DFT results

DFT-LDA predicts that orthorhombic Sn3MgO4 in Amm2 has a volume of 17 A^3/atom.
HSE06 hybrid DFT predicts that monoclinic V4Ir in C2/m has a volume of 13 A^3/atom.
rigid-ion Morse (force field) gives BaZrO3 in P63/mmc a volume of 16 A^3/atom. Experiment gives BaZrO3 (Pm-3m) a volume of 14.73 Å³/atom (diffraction).
rVV10 predicts that TeSe3O8 in Pm has a volume of 15 A^3/atom.
r2SCAN meta-GGA gives PbGe2Si3N8 in R-3m a volume of 10 A^3/atom.
r2SCAN+rVV10 gives Y3TaO7 in C2221 a volume of 13 A^3/atom. When it is measured, the volume is 13.17 Å³/atom (diffraction).
r2SCAN meta-GGA gives tetragonal AcSeBr in P4/nmm a volume of 34 A^3/atom.
SCAN+rVV10 gives cubic LiCaZrAu in F-43m a volume of 21 A^3/atom.
HSE06 hybrid DFT predicts that tetragonal CaZrTiPt2 in I-4m2 has a volume of 22 A^3/atom.
r2SCAN+rVV10 predicts that trigonal W4Se5Te3 in P3m1 has a volume of 22 A^3/atom.
MACE-MPA-0 (machine-learned potential) gives rhombohedral Ca2LaTaO6 in R-3 ((0001) plane strained biaxially by -1.6%) a volume of 15 A^3/atom.
SOGGA gives K2NiF4-type Ca2SiO4 ((100) plane strained biaxially by +2%) a volume of 11 A^3/atom. Experimentally, unstrained Ca2SiO4 (P21/c) has a volume of 12.36 Å³/atom (diffraction).
HSE06 hybrid DFT gives cubic SrPdTe in F-43m a volume of 27 A^3/atom.
GFN1-xTB (tight binding) gives TiO2-II a volume of 9 A^3/atom. When TiO2 (P42/mnm) is measured, the volume is 10.40 Å³/atom (diffraction).
r2SCAN meta-GGA predicts that trigonal Ta2VPd9 in P-3m1 has a volume of 15 A^3/atom.
DFT (PBEsol) gives orthorhombic InAlN2 in Pmn21 a volume of 13 A^3/atom.
r2SCAN+D3(BJ)-ATM predicts that tetragonal BaSrAu4O4 in I-4m2 has a volume of 18 A^3/atom.
OFR2 gives Ga2AlNSb2 in I-4m2 a volume of 20 A^3/atom.
r2SCAN+SOC gives tetragonal Fr2WOCl5 in I4mm a volume of 31 A^3/atom.
HSE06 hybrid DFT predicts that monoclinic NaLiZnSe2 in Cm has a volume of 21 A^3/atom.
DFT (PBEsol) predicts that tetragonal BaAl2GaSi in I4mm has a volume of 21 A^3/atom.
HSE06 hybrid DFT predicts that tetragonal Ca4La4IrRu in I4/mmm ((001) plane strained biaxially by +1%) has a volume of 37 A^3/atom.
PBEsol+D3(BJ) predicts that KNaCu2Se2 in P-3m1 has a volume of 20 A^3/atom.
HSE06 hybrid DFT gives tetragonal BaAuZn2Sn in I4mm a volume of 25 A^3/atom.